GGA-PBE gives Tl2ZnI4 (P21) an average volume per atom of 43.3 Å3/atom. In the lab, Tl2ZnI4 (P21) shows a volume of 38.66 Å³/atom (diffraction).

r²SCAN predicts that Nb$_2$P$_5$ (C2/m, no. 12) has an average volume per atom of 16.1 Å3/atom.